With PBEsol+SOC, we obtain for Zr2Mn6B in Fm-3m (spin-parallel state) a theoretical band gap of 0.00 eV.
Calculations on C6H14O5 in C2 (P = 3 GPa) with HSE06+D3 yield a theoretical band gap of 7.69 eV.
Calculations on Ni3Sn in Fm-3m (P = 4 GPa) with PBEsol yield a theoretical band gap of 0.00 eV. In the lab, Ni3Sn (P63/mmc) at ambient pressure shows a band gap of 0 eV (a metal, no gap).
Calculations on V6Pt7 in R-3m with r2SCAN (remark: doubtful) yield a theoretical band gap of 0.00 eV.
Calculations on Sc2OsNi in P4/mmm with BEEF-vdW yield a theoretical band gap of 0.00 eV.
With PBEsol, we obtain for TiVGe2 in Pmm2 ((100)-plane biaxial strain: +3%, cell clamped out of plane) a theoretical band gap of 0.00 eV.
With r²SCAN+D3(BJ), we obtain for HfPtSe4 in P1 (Cm order with 33% unlike pairs) a theoretical band gap of 0.62 eV.
With MN15, we obtain for SrAs2Se3S in P1 (P1 order with 36% unlike pairs) a theoretical band gap of 3.17 eV.
Calculations on VIr in P4/mmm (lattice fixed to that of VCu) with HSE06 yield a theoretical band gap of 0.00 eV.
With r2SCAN, we obtain for MgBeSnPbP4 in Aem2 a theoretical band gap of 0.51 eV.
Calculations on Ac2CrAlO6 in P4/mmm with M05-2X (remark: not the ground state) yield a theoretical band gap of 8.42 eV.
With PBEsol, we obtain for ZnIrBr6 in P3 a theoretical band gap of 0.00 eV.